First-principles data

Al3CoPt2 (P4/mmm) (+1.5% uniaxial strain along [110]) was studied in PET-OMAD-S (machine-learned potential), where its E_strained − E_unstrained equals 1.543 meV atom⁻¹ and its uniaxial stress (tension positive) equals 2.510 GPa.

Within OFR2, Ga3NiSr (I4mm) is found to have a density of states within about 0.2 eV of the Fermi energy of 0.480 states/eV per atom.

ZnBe2SSe2 (Cmc21) was studied in r²SCAN+rVV10 (remark: doubtful: it includes the strain energy of another functional's geometry), where its E_form equals -1.0 eV per atom.

AlGaAsSb (Pmm2) (at 3 GPa) was studied in PBEsol+D3, where its mean atomic volume equals 25 A^3/atom.

TaCr2 (Fd-3m) was studied in DFT-PBEsol, where its mean atomic volume equals 13 A^3/atom. In the lab, TaCr2 (P63/mmc) shows a volume of 14.11 Å³/atom (diffraction).

Within LAK, CuY2Mg (P4/mmm) is found to have a density of states within about 0.2 eV of the Fermi energy of 0.719 states/eV per atom and a mean Fermi velocity ⟨vF⟩ of 4.139 10⁵ m/s.

Within AM05, CdMnSe2 (R-3m) (remark: doubtful: it includes the strain energy of another functional's geometry) is found to have an E_form of -0.3 eV per atom.

GaBAsSb (Pmm2) (at 3 GPa) was studied in TPSS, where its density of states within about 0.2 eV of the Fermi energy equals 0.046 states/eV per atom.